First-principles data

Mn2LiO3 (space group C2/c), +1% (100) biaxial strain | DFT (PBEsol) (remark: not the ground state) | net moment 1.33 μB/atom
rock-salt indium mononitride (space group Fm-3m) | DFT (r2SCAN) | volume 12.6 Å³/atom; vs measured: InN (P63mc): volume 15.39 Å³/atom (diffraction)
SnIn3Au2Pd2 (space group Amm2) | DFT-LDA | lattice constant a 4.245 Å | lattice constant b 6.849 Å | lattice constant c 20.80 Å | density 11.75 g/cm³ | mean distance to the nearest neighbour 2.751 Å | shortest distance from In to its first shell of neighbours 2.744 Å
HfGe5N8 (space group I-4) | DFT (PBEsol) | mean electron mass 0.22 m_e
Zr4CN3 (space group R-3m), +1.2% (0001) biaxial strain | DFT (PBEsol) | calculated band gap 0.00 eV
MnNiAlSn (space group F-43m) | MS2 | density of states within about 0.2 eV of the Fermi level 0.518 states/eV per atom | mean Fermi velocity 4.151 10⁵ m/s | spin polarisation near the Fermi level -15.69 % | largest spin moment on one atom 3.621 μB
cubic barium metatitanate (space group Pm-3m) | PBE0 | calculated band gap 3.92 eV; vs measured: band gap 3.41 eV (thermal gap from high-temperature equilibrium conductivity (above 600 C), conductivity minimum vs PO2)
HgSr2B2O6 (space group R-3m), -3% (0001) biaxial strain | WC | calculated band gap 1.38 eV
FeCo2Ni3 (space group P2/m), +1.5% biaxial strain in the (001) plane, other dimensions held | DFT-LDA | net moment 1.26 μB/atom
Sn3Ag2 (space group P-3m1), -3% axial strain in the [11-20] direction | DFT (PBE) | calculated band gap 0.00 eV
LuMnHg2 (space group P4/mmm), +1% biaxial strain in the (100) plane | MACE-MPA-0 (machine-learned potential) | energy relative to the unstrained cell 0.993 meV/atom | mean in-plane stress, positive in tension 0.773 GPa
NbZrN2 (space group I4_1/amd), +3% (001) biaxial strain | WC | density of states at the Fermi level 0.459 states/eV per atom